First-principles data

Calculations on the AlTaO4 (001) surface (No. 13) (7.3 Å film) with r2SCAN yield a surface formation energy of 1.79 J m-2.
Calculations on the IrSbTe (100) surface (No. 29) (12.8 Å film) with HSE06@PBE yield an electron affinity of 4.50 eV.
Calculations on the CsPbBr3 (100) surface (No. 140) (4.0 Å film) with PBE yield an E_vac − E_VBM of 5.42 eV. Experimentally, CsPbBr3 (orthorhombic perovskite, Pnma) has an ionisation energy of 6.53 eV (film, UPS with fitted band onset).
With PBE+D3(BJ), we obtain for Cu2WS2Se2 (No. 35) a lattice parameter a of 7.572 Å, a unit-cell parameter b of 7.842 Å, a c lattice constant of 5.214 Å, a calculated density of 5.717 g/cm^3, an average distance from each atom to its closest neighbor of 2.296 Å and an average spacing between adjacent layers of 5.214 Å.
Calculations on ScTaInC (No. 187) with PET-OMAD-S (machine-learned potential) yield an elastic stiffness constant C44 of 65.55 GPa and an isotropic Poisson ratio (VRH) of 0.247.
Calculations on MnCoFe5Ni (No. 123) with PBE yield a formation energy from the elements of 0.05 eV per atom.
With PET-OMat-S (machine-learned potential), we obtain for Ag3NbO4 (C2/c) (remark: doubtful: it relaxed to a cell whose proportions differ from the given one's by over 8%) a modulus of rigidity (Hill average) of 11.68 GPa, an E_VRH of 32.26 GPa, a highest Γ-point phonon frequency of the simulation cell of 760.7 cm-1, an isotropic Poisson ratio (VRH) of 0.381, a polycrystalline longitudinal sound velocity of 3.164 km/s and a speed of sound (shear waves, polycrystal) of 1.387 km/s.
With PBEsol, we obtain for copper on the nickel site (CuNi) (next to 4 Ga and 8 Ni) in Ni6GaSi (No. 123) (1 in 24) a net spin magnetisation per cell of 1.577 μB and a largest single-site spin moment (m_max) of 0.093 μB.
With PBEsol, we obtain for the Ta4V (010) surface (No. 69) (4.6 Å film) a surface formation energy of 2.57 J m-2.
With LDA, we obtain for lead on the scandium site (PbSc) in LuScO3 (No. 156) (1 in 6) a substitution energy of 7.58 eV.
With PBE+D3(BJ), we obtain for the cubic GaP (110) surface (7.7 Å film) an E_vac − E_VBM of 5.37 eV. Experimentally, it has an ionisation energy of 5.95 eV ((110) face).
Calculations on the wurtzite AlN (10-10) surface (No. 186) (8.1 Å film) with SevenNet-0 (machine-learned potential) yield a surface formation energy of 2.06 J m-2.
With PBE, we obtain for Co2Ir7Ag2Cu (No. 6) a net magnetization of 0.33 Bohr magnetons per atom.
With PBEsol, we obtain for Sn2Pb6Se5Te3 (Pm) a V/N of 29.8 Å³ per atom.
With LDA, we obtain for a free-standing 2D crystal of MoSTe (No. 160) (1 layer) a calculated direct gap E_g,dir of 1.580 eV.
With PBE, we obtain for In substituting for Mo in a sheet of WMoS4 (under +1% of biaxial strain in its plane, 16.7% In) an electron affinity of 5.22 eV.
Calculations on neutral gallium on the antimony site (GaSb) (next to 1 Ga and 3 In) in CuPt-ordered InGaSb2 (28-atom cell, from the pure elements) with PBE yield a formation energy E_f of 1.16 eV.
Calculations on the W2Si3Ge (010) surface (No. 38) (4.6 Å film) with PBE (remark: doubtful) yield an electronic density of states near the Fermi level (within about 0.2 eV) of 0.782 states/eV per atom.
With PET-OMAD-S (machine-learned potential), we obtain for Ti2Pt2AlAs (No. 31) a modulus of rigidity (Hill average) of 62.42 GPa and an E_VRH of 166.4 GPa.
Calculations on the NiSi (001) surface (No. 59) (4.7 Å film) with r2SCAN yield a vacuum work function of 4.47 eV. When NiSi (Pnma) is measured, the work function is 4.82 eV.
With PBEsol, we obtain for neutral silicon on the germanium site (SiGe) (site 1 of 2) in Ge3Si7 (No. 44) (30-atom cell) an average outward displacement of the defect's nearest neighbors of -0.039 Å and a largest displacement magnitude among host-lattice atoms of 0.040 Å.
Calculations on Bi2GaSbTe6 (No. 8) with r2SCAN yield a V/N of 33.5 Å³ per atom.
With AM05, we obtain for iron on the platinum site (FePt) (next to 4 Co, 4 Ni and 4 Pt) in MnCoPt3Ni3 (No. 99) (16.7% Fe) an electronic density of states near the Fermi level (within about 0.4 eV) of 1.102 states/eV per atom, a near-E_F spin polarization of -37.15 %, a net spin magnetisation per cell of 18.58 μB and a largest single-site spin moment (m_max) of 3.255 μB.
With PBEsol, we obtain for Y2Sc4AlGaN8 (No. 65) a calculated density of 5.090 g/cm^3, an average distance from each atom to its closest neighbor of 2.154 Å, a lattice parameter a of 6.486 Å, a unit-cell parameter b of 8.783 Å, a c lattice constant of 6.487 Å and an average nearest-neighbor distance around Al (CN = 6) of 2.160 Å.